{"formula": "Fe2Ni2Al", "sg": "R-3m, #166", "xc": "HISS", "computed band gap [eV]": 0.00}
{"formula": "Ti2CuPdAl2", "sg": "C2/m, #12", "case": "fixed Zr2CuPdAl2 cell", "xc": "HISS", "computed band gap [eV]": 0.00}
{"formula": "Ba2FeO3", "sg": "Immm, #71", "xc": "r²SCAN", "computed band gap [eV]": 0.00}
{"formula": "TiAg3", "sg": "P63/mmc, #194", "case": "+2% biaxial strain in (0001), no Poisson relaxation", "xc": "HSE06", "computed band gap [eV]": 0.00}
{"formula": "Be3CdTe4", "sg": "P-43m, #215", "case": "fixed Be3ZnTe4 cell", "xc": "r²SCAN", "computed band gap [eV]": 2.17}
{"formula": "Nb2Ni", "sg": "P63/mmc, #194", "xc": "HSE06", "computed band gap [eV]": 0.00}
{"formula": "half-Heusler ScPdBi", "xc": "r²SCAN", "computed band gap [eV]": 0.26}
{"formula": "AlBNP", "sg": "Pmc21, #26", "xc": "HSE06", "computed band gap [eV]": 1.65}
{"formula": "ScAu5", "sg": "F-43m, #216", "case": "fixed YAu5 cell", "xc": "PBEsol+SOC", "computed band gap [eV]": 0.00}
{"formula": "V2O5 (vanadium(V) oxide)", "sg": "Cc, #9", "xc": "HSE03", "computed band gap [eV]": 2.56, "experiment": "V2O5 (Pmmn): band gap = 2.4 eV"}
{"formula": "In2Ga2As3Sb", "sg": "P3m1, #156", "case": "biaxial ε_∥ = +1%, (0001) plane", "xc": "sX-LDA", "computed band gap [eV]": 0.00}
{"formula": "Mg4Ga4P3N", "sg": "I4mm", "xc": "HSE06", "computed band gap [eV]": 0.00}
{"formula": "Cs2MoOF5", "sg": "I4mm, #107", "case": "biaxial ε_∥ = -1.2%, (001) plane", "xc": "mBJ", "computed band gap [eV]": 2.63}
{"formula": "HfMoB4", "sg": "Immm, #71", "xc": "PBEsol+DMFT", "computed band gap [eV]": 0.00}
{"formula": "ordered GaAs0.75P0.25", "sg": "Amm2, #38", "xc": "rMGGAC", "remark": "doubtful: the run may have ended in a false, metastable or unconverged electronic or spin state", "computed band gap [eV]": 1.67, "experiment": "GaAs0.75P0.25 (alloy, F-43m): band gap = 1.72 eV (film, photoluminescence)"}
{"formula": "YIr2B2C", "sg": "I4/mmm, #139", "xc": "HSE12", "computed band gap [eV]": 0.00}
{"formula": "MgHgGe2As4", "sg": "I-4", "case": "+2.4% uniaxial strain along [001], other dimensions held", "xc": "SCAN", "computed band gap [eV]": 0.00}
{"formula": "Cu2ZnGeTe3S", "sg": "Cm, #8", "case": "+2.4% [010] uniaxial strain", "xc": "HSE06", "computed band gap [eV]": 0.51}
{"formula": "LaRh2Zn3", "sg": "P6/mmm", "case": "+2% uniaxial strain along [1-100]", "xc": "HISS", "computed band gap [eV]": 0.00}
{"formula": "MgCd2Zn3S6", "sg": "Pmm2, #25", "xc": "DD-RSH-CAM", "computed band gap [eV]": 3.50}
{"formula": "Na2YScSe3S", "sg": "Pm, #6", "xc": "RS-DDH", "computed band gap [eV]": 2.78}
{"formula": "Ca2FeAgO6", "sg": "R-3, #148", "case": "fixed Sr2FeAgO6 cell", "xc": "HSE06", "computed band gap [eV]": 0.00}
{"formula": "SiMoO5", "sg": "C2/c, #15", "xc": "HSE06", "computed band gap [eV]": 3.07}
{"formula": "Zr3Ge", "sg": "Pm-3m", "case": "on the lattice of Ti3Ge", "xc": "HSE06", "computed band gap [eV]": 0.00, "experiment": "unstrained Zr3Ge (tP32 (Ti3P), P42/n): band gap = 0 eV (a metal, no gap)"}
{"formula": "Ac2O3 (actinium(III) oxide)", "sg": "P-3m1, #164", "case": "under an applied pressure of 12 GPa", "xc": "DD-r2SCANH", "computed band gap [eV]": 6.03}
{"formula": "tetragonal yttrium niobate", "case": "+0.75% [001] uniaxial strain", "xc": "HSE06", "computed band gap [eV]": 5.47, "experiment": "unstrained YNbO4 (monoclinic fergusonite, C2/c): band gap = 4.56 eV (powder, 300 K, diffuse reflectance)"}
{"formula": "TiNi2Si2", "sg": "I4/mmm, #139", "xc": "BLYP", "computed band gap [eV]": 0.00}
{"formula": "CsRbTe", "sg": "F-43m, #216", "xc": "RS-DDH", "computed band gap [eV]": 3.40}
{"formula": "MgLaNS", "sg": "R3m, #160", "xc": "HSE06", "computed band gap [eV]": 3.30}
{"formula": "Lu6In3PN2", "sg": "C2/m", "xc": "HSE12s", "computed band gap [eV]": 0.00}
{"formula": "Hf2S (dihafnium sulfide)", "sg": "P63/mmc, #194", "case": "+1.2% [11-20] uniaxial strain", "xc": "optPBE-vdW", "computed band gap [eV]": 0.00}
{"formula": "PdAgO2", "sg": "Pmmm, #47", "case": "biaxial ε_∥ = +1%, (001) plane", "xc": "GGA-PBEsol", "computed band gap [eV]": 0.00}